With HSE06@PBE, we obtain for sodium silver oxide (NaAgO2) in C2/m (sheared by +4.5% between the [010] and [100] axes) a theoretical electronic band gap of 2.3 eV.
Calculations on indium aluminum phosphide (In2AlP3) in I-4m2 with HSE06@PBE yield a theoretical electronic band gap of 1.9 eV.
As measured, unstrained ZnO (phase not stated) has a band gap of 3.2 eV (probably optical gap). With HSE06@PBE, we obtain for rock-salt zinc oxide in Fm-3m (sheared by +3% between the [110] and [001] axes) a theoretical electronic band gap of 2.4 eV.
Calculations on Ge2SiN4 in Cc with DFT-HSE06 yield a theoretical electronic band gap of 4.2 eV.
Calculations on a 2D sheet of lithium tetrabromogallate (LiGaBr4) with DFT-HSE06 yield a theoretical electronic band gap of 3.3 eV.
With PBE0@PBE, we obtain for magnesium zinc aluminum oxide (MgZnAl4O8) in F-43m a theoretical electronic band gap of 7.1 eV.
With DFT-r2SCAN, we obtain for intermetallic Co6PtNi in P-6m2 (+2% uniaxial deformation along [11-20]) a theoretical electronic band gap of 0.0 eV.
With DFT-HSE06, we obtain for Al2AsSb in P-4m2 (-1% uniaxial deformation along [110]) a theoretical electronic band gap of 1.4 eV.
Calculations on cadmium zinc telluride (CdZnTe2) in Pmn2_1 with HSE06@PBE yield a theoretical electronic band gap of 1.6 eV.
With rSCAN, we obtain for gallium aluminum antimonide (GaAlSb2) in P-4m2 a theoretical electronic band gap of 0.6 eV.
When Si0.7Ge0.3 (alloy, amorphous) is measured, the optical gap is 1.5 eV (film, hydrogenated (a-SiGe:H), Tauc plot). With HSE06@PBE, we obtain for Ge3Si7 in Imm2 (+1.5% equibiaxial strain in (001)) a theoretical electronic band gap of 0.9 eV.
As measured, BiNbO4 (Pnna) has a band gap of 3.08 eV (powder, diffuse reflectance). Calculations on bismuth niobate (BiNbO4) in Cmmm with HSEsol yield a theoretical electronic band gap of 2.2 eV.
Measurements on unstrained AuAl2 (Fm-3m) find a band gap of 0 eV (a metal, no gap). Calculations on purple plague (AuAl2) (+1.6% uniaxial deformation along [001]) with DFT-PBE yield a theoretical electronic band gap of 0.0 eV.
Calculations on GaAl5As4Sb2 in P1 (+2% biaxial strain in (100), no Poisson relaxation) with PBE0@PBE yield a theoretical electronic band gap of 2.0 eV.
Measurements on PbHfO3 (perovskite, Pbam) find a band gap of 3.4 eV (optical measurement). With HSEsol, we obtain for cubic lead hafnate a theoretical electronic band gap of 3.4 eV.
Calculations on CoSrSO in Cmcm with DFT-PBE (remark: not the ground state) yield a theoretical electronic band gap of 0.0 eV.